According to GGA-PBEsol, tarapacaite (dipotassium chromate) has a high-frequency relative permittivity of 2.83.
At the PET-OMATPES (a learned potential that was trained on r2SCAN), at its own relaxed structure and not DFT's level, cubic dirubidium sulfide shows a formation enthalpy of -1.3 eV/atom. Experimentally, it has a formation enthalpy of -361 kJ/mol (298 K).
According to optB88-vdW, elemental ruthenium has a bulk modulus K of 313 GPa. In experiments on it, the bulk modulus is 320.8 GPa (298 K, isothermal).
According to r2SCAN+D4, TiAu2 (I4/mmm) has a cell volume per atom of 17 Å^3/atom. Experiment gives TiAu2 (I4/mmm) a volume of 16.74 Å³/atom (diffraction).
According to DFT-LDA, L12 trinickel silicide has a formation enthalpy of -0.5 eV/atom. When it is measured, the formation enthalpy is -149.1 kJ/mol (298 K).
At the G₀W₀@r2SCAN level, cadmium tetraphosphide (P21/c) (on the r2SCAN structure) shows a theoretical direct gap E_g^dir of 1.26 eV. In experiments on it, the band gap is 0.91 eV.
According to vdW-DF3-opt2, ErBiW2O9 (Pnma) has a formation enthalpy of -2.5 eV/atom.
At the r²SCAN level, rock-salt KBr (Fm-3m) (on the r2SCAN+D4 structure) shows a high-frequency relative permittivity of 2.46. In the lab, it shows an electronic permittivity of 2.36 (square of refractive index).